First-principles data

DFT (r2SCAN) run on hexagonal Mg16Se13S3 (P63/mmc, No. 194), (11-21) surface finished: surface energy γ = 0.6 J/m^2
DFT (r2SCAN) run on LuRhO3 perovskite finished: V/N = 11 Å^3/atom
DFT (r2SCAN) run on tetragonal zirconium ruthenium oxide (Zr31RuO64) (P-42m, No. 111) finished: formation energy from the elements = -3.6 eV per atom
DFT (r2SCAN) run on orthorhombic gadolinium palladium oxide (Gd2Pd2O7) (Imma, No. 74) finished: calculated Eg^dir = 1.60 eV
BEEF-vdW run on rhombohedral titanium osmium germanide (Ti3Os5Ge2) (R-3m, No. 166) finished: calculated band gap = 0.2 eV
DFT (r2SCAN) run on orthorhombic iron cobalt boride (FeCoB2) (Pmc21, No. 26) (remark: the magnetic order is undecided) finished: largest atom-resolved magnetic moment = 1.76 Bohr magnetons, μ0M = 0.00 T, magnitude of the spin polarization at the Fermi level = 0.00 %, energy of the lowest non-ferromagnetic order relative to the ferromagnetic state = -3 meV per magnetic atom
DFT (r2SCAN) run on tetragonal hafnium tantalum carbide (HfTa2C3) (P4/nmm, No. 129), (110) surface finished: surface energy γ = 1.7 J/m^2
DFT (r2SCAN) run on trigonal intermetallic Co11Ga (P-3m1, No. 164) finished: V/N = 11 Å^3/atom
r2SCAN+U run on triclinic Y11W12SiO48 (P1, No. 1) finished: rigidity modulus = 57 GPa, Young's modulus (Y) = 146 GPa
the study of doping limits (r2SCAN, against HSE06's band edges) run on orthorhombic magnesium zinc oxide (MgZn4O5) (Cmc21, No. 36) finished: p-type Fermi level limit above Ev = 0.17 eV, n-type dopability limit below the conduction-band minimum (CBM) = -1.48 eV
r2SCAN+rVV10 run on orthorhombic Cd6Zn(SH)S6Cl (Pmn21, No. 31) finished: density ρ = 4.43 g/cm3, energy relative to the most stable decomposition products = 28 meV atom⁻¹, cohesive energy = 2.97 eV per atom
DFT (r2SCAN) run on orthorhombic cobalt tin telluride (CoSnTe) (Pbca, No. 61) finished: calculated Eg^dir = 0.07 eV
r2SCAN+rVV10 run on tetragonal Be2Ge3As2Te (P-4m2, No. 115), neutral missing Ge atom finished: change in total cell magnetization due to one vacancy = 0.00 Bohr magnetons
DFT (r2SCAN) run on monoclinic Zn2Ge3O8 (C2/c, No. 15) finished: V/N = 11 Å^3/atom [experiment: Zn2Ge3O8 (P4332): volume = 10.65 Å³/atom (diffraction)]
DFT (r2SCAN) run on Fe3CoSi4 (R3), (01-12) surface finished: surface energy γ = 2.2 J/m^2
DFT (r2SCAN) run on monoclinic thulium titanium carbide (TmTi31C32) (Cm, No. 8) finished: V/N = 10 Å^3/atom
r2SCAN+rVV10 run on cubic bismuth selenide (Bi5Se8) (F-43m, No. 216) finished: formation energy from the elements = -0.3 eV per atom
DFT (r2SCAN) run on cubic intermetallic Zr4Co7Sn4 (P-43m, No. 215) finished: total magnetic moment per atom = 0.4 Bohr magnetons per atom
r2SCAN+rVV10 run on orthorhombic lithium bismuth oxide (LiBi3O8) (Immm, No. 71), (101) surface finished: WF = 5.6 eV
r2SCAN+rVV10 run on monoclinic WRe3ON7H4 (Pm, No. 6) finished: calculated band gap = 0.4 eV
r2SCAN+rVV10 run on monoclinic tungsten molybdenum oxide (WMoO6) (P21/c, No. 14) finished: rigidity modulus = 40 GPa, Young's modulus (Y) = 94 GPa
r2SCAN+rVV10 run on hexagonal potassium calcium rhodium phosphide (K2Ca3Rh9P7) (P-6, No. 174) finished: calculated band gap = 0.0 eV
DFT (r2SCAN) run on tetragonal tantalum gallium arsenide (TaGaAs) (I4/mmm, No. 139), (114) surface finished: WF = 4.2 eV
DFT (r2SCAN) run on NaSc3Ga4Hf2N10 (R3m) finished: density ρ = 6.58 g/cm3, energy relative to the most stable decomposition products = 29 meV atom⁻¹, cohesive energy = 5.64 eV per atom, electronic DOS g(EF) = 0.06 per eV per atom
a learned potential, on slabs that it relaxed and DFT didn't run on tetragonal cadmium sulfide (P42/mnm, No. 136) finished: ⟨γ⟩_Wulff (MLIP-relaxed slabs, not DFT-relaxed) = 0.47 J/m^2, fractional contribution of the dominant facet family to the Wulff surface area, using MLFF-relaxed rather than DFT-relaxed slabs = 47 %, Wulff shape flatness (MLIP-relaxed slabs, no DFT relaxation) = 1, Wulff shape elongation (MLIP-relaxed slabs, no DFT relaxation) = 1.34, Wulff shape sphericity (MLIP-relaxed slabs, no DFT relaxation) = 0.90
DFT-PBEsol run on rhombohedral Al5GeP4 (R3m, No. 160), (11-26) surface finished: surface energy γ = 1.0 J/m^2
DFT (r2SCAN) run on rhombohedral zinc hafnium nitride (ZnHf2N3) (R3m, No. 160), neutral missing Zn atom finished: change in total cell magnetization due to one vacancy = 0.00 Bohr magnetons
r2SCAN+rVV10 run on trigonal Bi2Pd5Te6Br2 (P-3m1, No. 164) finished: V/N = 25 Å^3/atom
r2SCAN+rVV10 run on double perovskite Cs2NaScBr6 finished: density ρ = 4.08 g/cm3, energy relative to the most stable decomposition products = -12 meV atom⁻¹, cohesive energy = 3.61 eV per atom
r2SCAN+rVV10 run on tetragonal barium titanium nitride (BaTiN2) (P4/nmm, No. 129) finished: bulk modulus B0 = 117 GPa
DFT (r2SCAN) run on Sr2BeZn3P4 (P-3m1) finished: rigidity modulus = 49 GPa, Young's modulus (Y) = 119 GPa
DFT (r2SCAN) run on orthorhombic Nb2Ga2GeSi (Pmma, No. 51), (001) surface finished: WF = 4.2 eV